MEAM (force field) run on intermetallic Fe₄Co in Fmmm, No. 69, +1.5% uniaxial strain along [100] finished: average volume per atom = 11.6 Å3/atom
DFT (r2SCAN) run on CdHgSSe in P3m1, -3% biaxial strain in the (0001) plane finished: average volume per atom = 26.6 Å3/atom
DFT-PBEsol run on cesium manganese sulfide (Cs₂MnS₂) in Ibam, No. 72 (remark: doubtful) finished: hole effective mass (harmonic mean over directions) = 2.301 m_e
DFT-PBEsol run on InGaAlP3 in P3m1 finished: hole effective mass (harmonic mean over directions) = 0.238 m_e, isotropic shear modulus μ (Hill approximation) = 41.98 GPa, aggregate Young's modulus Y (VRH) = 106.8 GPa, elastic constant C11 = 140.2 GPa, elastic constant C12 = 49.22 GPa
revPBE+D3(BJ) run on beta-gallium(II) sulfide finished: theoretical Eg (direct) = 1.793 eV [measured: smallest direct gap 2.79 eV (powder, diffuse reflectance)]
DFT (LDA) run on bismuth sulfide, free-standing 2D crystal, +6% uniaxial strain along a shortest lattice vector, other dimensions held finished: valence band maximum below the vacuum level = 6.48 eV
EAM (force field) run on intermetallic Zr₄CoAu in I422, No. 97, +2.4% shear strain between [100] and [001] finished: elastic strain energy = 1.232 meV/atom, shearing stress = 0.807 GPa
DFT-PBEsol run on MoPO₅ in P4/n, No. 85 finished: formation energy from the elements = -2.12 eV per atom
DFT (r2SCAN) run on rock-salt gallium nitride in Fm3̄m, No. 225, -0.8% uniaxial strain along [111] finished: me* = 0.24 m_e [measured: unstrained GaN (P63mc): electron mass 0.22 m_e (300 K, experimental literature value)]
Stillinger-Weber (force field) run on HgZnSTe in P3m1 finished: average volume per atom = 26.6 Å3/atom
DFT-PBEsol run on magnesium indium aluminum oxide (Mg₂InAl₃O₈) in Cm, No. 8, -2.4% biaxial strain in the (100) plane finished: theoretical Eg (direct) = 3.322 eV
DFT (LDA) run on Al₂SeS in P6̄m2, No. 187 finished: average volume per atom = 22.4 Å3/atom
DFT-PBE run on Sc2InGaO6 in R32, R32 order with 0% unlike pairs finished: formation energy from the elements = -2.57 eV per atom
optB88-vdW run on KH2PO3S in Cm, +0.5% biaxial strain in the (010) plane finished: average volume per atom = 14.0 Å3/atom [measured: unstrained KH2PO3S (Cm): volume 14.40 Å³/atom (293 K, diffraction)]
rev-vdW-DF2 run on SrSn2O3 in P4/nmm finished: D_calc = 4.828 g/cm3, ⟨dNN⟩ = 2.264 angstrom, cell parameter a = 3.968 angstrom, cell parameter along the c axis = 16.30 angstrom, average Sr-site bond length (4 nearest neighbors) = 2.332 angstrom
SevenNet-l3i5 (machine-learned potential) run on copper palladium nitride (Cu₃PdN) in Pm3̄m, No. 221, +3% biaxial strain in the (110) plane, other dimensions held finished: elastic strain energy = 21.82 meV/atom, ⟨σ∥⟩ (tension positive) = 9.296 GPa
SevenNet-0 (machine-learned potential) run on tungsten molybdenum nitride (W₄MoN₅) in P6̄m2, No. 187, +1% biaxial strain in the (0001) plane finished: elastic strain energy = 4.524 meV/atom, ⟨σ∥⟩ (tension positive) = 6.763 GPa
vdW-DF-C09 run on lanthanum aluminum lutetium oxide (La₂AlLuO₆) in Pm, No. 6 finished: hole effective mass (harmonic mean over directions) = 2.946 m_e
DFT-PBE run on BaZrGe2O7 in Imma (remark: doubtful: it includes the strain energy of another functional's geometry) finished: formation energy from the elements = -2.20 eV per atom
DFT (LDA) run on SnGeO2 in Pmc21 finished: me* = 0.41 m_e
PET-OMAD-S (machine-learned potential) run on In₄Ga₂P₃Sb₃ in P3m1, No. 156 finished: average volume per atom = 27.8 Å3/atom
DFT-PBEsol run on YRe₂SiC in Cmcm, No. 63, +0.5% uniaxial strain along [001] finished: theoretical band gap = 0.00 eV
DFT-PBEsol run on magnesium mercury zinc telluride (MgHgZnTe₃) in Imm2, No. 44 finished: longest center-to-vertex distance in the Zn coordination polyhedron = 2.659 angstrom
PBE+D3(BJ) run on AgGaSSe in P3m1, No. 156 finished: density of states N(E) averaged over approximately EF ± 0.2 eV = 0.399 states/eV per atom